Calculated properties

- VS2, sheet, on the lattice of TaS2: WC (remark: doubtful) work function 6.0 eV
- RuCoNi₂ [P6̄m2]: GGA-PBEsol density of states within about 0.2 eV of the Fermi level 1.382 states/eV per atom, mean Fermi velocity 2.504 10⁵ m/s, spin polarisation near the Fermi level -35.99 %, largest spin moment on one atom 1.733 μB, Drude plasma energy (mean over directions) 5.791 eV, Drude plasma energy (in the basal plane) 6.248 eV
- MoW₂S₉ [Cmmm], at 1 GPa: GGA-PBE density of states within about 0.4 eV of the Fermi level 0.639 states/eV per atom
- WCrO₆, 2D sheet: GGA-PBEsol (remark: doubtful) electron affinity 6.9 eV
- GeBi2S2Te2 [R3m]: rev-vdW-DF2 formation energy 0.0 eV/atom
- NbMoN₂ [P6₃/mmc], ε_biax = -3% in the (0001) plane: GGA-PBE density of states within about 0.2 eV of the Fermi level 0.309 states/eV per atom, energy relative to the unstrained cell 44.44 meV/atom, mean in-plane stress, positive in tension -23.62 GPa
- rutile-type ZrO₂ [P4₂/mnm]: SevenNet-l3i5 (machine-learned potential) volume 13 Å³/atom [measured: ZrO2 (P21/c): volume = 11.72 Å³/atom (diffraction)]
- wurtzite CuI [P63mc]: PBE+D3(BJ) density 5.940 g/cm³, mean distance to the nearest neighbour 2.581 Å, lattice constant a 4.206 Å, lattice constant c 6.950 Å, shortest distance from Cu to another atom 2.581 Å [measured: a = 4.31 Å (hP4); CuI (phase not stated): density = 5.67 g/cm³ (cubic crystals)]